## α-bismuth, -1% (0001) biaxial strain
PET-OMat-S (machine-learned potential) results
remark: without LO-TO splitting
highest Γ-point phonon frequency: 95 cm^-1
measured: unstrained Bi (A7, R-3m): highest zone-centre phonon = 2.9 THz, or 96.7 cm⁻¹ (A1g mode, pump-probe coherent phonon)

## BeZnSeTe (P3m1, No. 156)
optB88-vdW results
remark: doubtful; without LO-TO splitting
highest Γ-point phonon frequency: 666 cm^-1

## PbTiO3 (Amm2), on the lattice of PbZrO3
SevenNet-0 (machine-learned potential) results
remark: without LO-TO splitting
highest Γ-point phonon frequency: 639 cm^-1
measured: unstrained PbTiO3 (tetragonal, P4mm): highest zone-centre phonon = 794 cm⁻¹ (single crystal, A1(LO3) mode, Raman)

## ordered Hf₀.₄Zr₀.₆S₂, nanosheet, under an in-plane biaxial strain of +1.2%
r2SCAN results
remark: without LO-TO splitting
highest Γ-point phonon frequency: 335 cm^-1

## bismuth antimonide (BiSb) (R3m, No. 160)
PBE results
remark: without LO-TO splitting
highest Γ-point phonon frequency: 123 cm^-1

## β-indium monoselenide, -4.5% (0001) biaxial strain
PET-OMAD-S+D3(BJ) (machine-learned potential) results
remark: without LO-TO splitting
highest Γ-point phonon frequency: 250 cm^-1
measured: unstrained InSe (P63/mmc): highest zone-centre phonon = 227 cm⁻¹ (micro-Raman at room temperature)

## ordered Si₀.₅Sn₀.₅ (Fmmm, No. 69), -3.6% (010) biaxial strain
GFN1-xTB (tight binding) results
remark: doubtful: it relaxed to a cell whose proportions differ from the given one's by over 8%; without LO-TO splitting
highest Γ-point phonon frequency: 531 cm^-1

## Ca2BiNbO6 (P4/mmm)
MACE-MPA-0 (machine-learned potential) results
remark: without LO-TO splitting
highest Γ-point phonon frequency: 687 cm^-1

## CaZn₃O₄ (Amm2, No. 38)
MACE-MPA-0 (machine-learned potential) results
remark: without LO-TO splitting
highest Γ-point phonon frequency: 544 cm^-1

## rhombohedral bismuth(III) selenide, biaxially strained by +3% in the (0001) plane, cell otherwise fixed
PET-OMat-S+D3(BJ) (machine-learned potential) results
remark: without LO-TO splitting
highest Γ-point phonon frequency: 159 cm^-1
measured: unstrained Bi2Se3 (rhombohedral, R-3m): highest zone-centre phonon = 174 cm⁻¹ (Raman spectroscopy)

## CsKCdSe₂ (P4̄m2, No. 115)
r2SCAN results
remark: without LO-TO splitting
highest Γ-point phonon frequency: 142 cm^-1

## ordered Cd₀.₅Hg₀.₅S₀.₅Se₀.₅ (R3m, No. 160), -1% (0001) biaxial strain
PET-MAD-S 1.6 (machine-learned potential) results
remark: without LO-TO splitting
highest Γ-point phonon frequency: 256 cm^-1

## ZrSnSe₄, nanosheet
r2SCAN results
remark: without LO-TO splitting
highest Γ-point phonon frequency: 260 cm^-1

## ordered GaP₀.₂₅As₀.₇₅ (Amm2, No. 38), +3% (001) biaxial strain
PBEsol results
remark: without LO-TO splitting
highest Γ-point phonon frequency: 324 cm^-1

## ordered AlP₀.₅Sb₀.₅ (P3m1, No. 156)
PET-MAD-S 1.6+D3(BJ) (machine-learned potential) results
remark: without LO-TO splitting
highest Γ-point phonon frequency: 412 cm^-1

## half-Heusler TiPtGe (F-43m), +1% biaxial strain in the (111) plane
PBEsol results
remark: without LO-TO splitting
highest Γ-point phonon frequency: 245 cm^-1